DFT results

## scandium tin oxide Sc2SnO5 (space group Cmcm)
rigid-ion Morse (force field) results
lowest optical phonon at the zone centre (negative if imaginary): 113.2 cm⁻¹

## platinum palladium nickel silicide PtPd2NiSi4 (space group Pm)
PET-OMat-S (machine-learned potential) results
lowest optical phonon at the zone centre (negative if imaginary): 73.79 cm⁻¹

## CaZn2S2Se (space group Imm2)
PBEsol results
lowest optical phonon at the zone centre (negative if imaginary): 41.77 cm⁻¹
mean electronic relative permittivity: 5.652
long-wavelength refractive index (mean over directions): 2.377

## zirconium molybdenum nitride ZrMoN2 (space group P-3m1)
PBEsol results
lowest optical phonon at the zone centre (negative if imaginary): 179.2 cm⁻¹

## intermetallic Pd3Cu (space group I4/mmm)
MACE-MPA-0 (machine-learned potential) results
lowest optical phonon at the zone centre (negative if imaginary): 118.6 cm⁻¹

## CuGaSSe (space group Cc), +1.5% biaxial strain parallel to (001), zero out-of-plane strain
PBE results
lowest optical phonon at the zone centre (negative if imaginary): 70.25 cm⁻¹

## Li2SrTaNbSe7 (space group Cmmm)
MACE-MPA-0 (machine-learned potential) results
lowest optical phonon at the zone centre (negative if imaginary): -87.59 cm⁻¹

## rutile titania (space group P42/mnm), +1% biaxial strain parallel to (001), zero out-of-plane strain
r2SCAN results
remark: doubtful: two programs disagree under PBEsol
lowest optical phonon at the zone centre (negative if imaginary): -58.01 cm⁻¹

## wurtzite aluminium nitride
PET-OMat-S+D3(BJ) (machine-learned potential) results
lowest optical phonon at the zone centre (negative if imaginary): 229.5 cm⁻¹

## tantalum tungsten nitride Ta2W3N5 (space group Cm)
MACE-MPA-0 (machine-learned potential) results
lowest optical phonon at the zone centre (negative if imaginary): 100.2 cm⁻¹

## MgAlCH (space group P4/mmm)
RPBE results
lowest optical phonon at the zone centre (negative if imaginary): 197.0 cm⁻¹

## InTaS2Se2 (space group Pm), +1% biaxial strain in the (100) plane, other dimensions held
PET-MAD-S 1.6+D3(BJ) (machine-learned potential) results
lowest optical phonon at the zone centre (negative if imaginary): -52.60 cm⁻¹

## cadmium beryllium selenide CdBe4Se5 (space group I-4m2)
PET-OMat-S (machine-learned potential) results
lowest optical phonon at the zone centre (negative if imaginary): 50.38 cm⁻¹

## BaZrPCl (space group R3m)
PET-OMat-S (machine-learned potential) results
lowest optical phonon at the zone centre (negative if imaginary): 93.29 cm⁻¹

## alpha-Ta2C (space group P-3m1), -2.4% biaxial strain in the (0001) plane
LDA results
lowest optical phonon at the zone centre (negative if imaginary): 134.6 cm⁻¹

## ordered Ge0.5Si0.5O2 (space group Cmmm), under biaxial strain of +1.5% in the (001) plane
rigid-ion Morse (force field) results
lowest optical phonon at the zone centre (negative if imaginary): 207.8 cm⁻¹

## intermetallic CoCu (space group Cm)
SevenNet-l3i5 (machine-learned potential) results
lowest optical phonon at the zone centre (negative if imaginary): 103.2 cm⁻¹

## cobalt vanadium oxide CoVO4 (space group Cmmm)
MACE-MPA-0 (machine-learned potential) results
lowest optical phonon at the zone centre (negative if imaginary): -203.3 cm⁻¹

## gallium monosulfide, atomically thin sheet
rSCAN results
lowest optical phonon at the zone centre (negative if imaginary): 73.25 cm⁻¹

## Nb2WMo2 (space group R-3m)
PET-OMAD-S (machine-learned potential) results
lowest optical phonon at the zone centre (negative if imaginary): 166.0 cm⁻¹

## CdI2-type tin(IV) selenide
LDA results
lowest optical phonon at the zone centre (negative if imaginary): 127.2 cm⁻¹

## ordered Ge0.5Si0.5S2 (space group P-4m2)
PBE+D3(BJ) results
lowest optical phonon at the zone centre (negative if imaginary): 44.02 cm⁻¹
mean electronic relative permittivity: 5.771
long-wavelength refractive index (mean over directions): 2.402

## Sr2N (space group R-3m), +2.4% uniaxial strain along [0001], other dimensions held
PET-OMAD-S (machine-learned potential) results
lowest optical phonon at the zone centre (negative if imaginary): 101.2 cm⁻¹

## perovskite potassium magnesium trifluoride, +3% biaxial strain parallel to (001), zero out-of-plane strain
PBEsol results
lowest optical phonon at the zone centre (negative if imaginary): 118.5 cm⁻¹
mean electronic relative permittivity: 2.088
long-wavelength refractive index (mean over directions): 1.445
birefringence (extraordinary less ordinary index): -0.003
measured: unstrained KMgF3 (Pm-3m): electronic permittivity = 1.85 (single crystal, infrared reflectivity at room temperature), refractive index = 1.404 (powder, at 589 nm, grain immersion)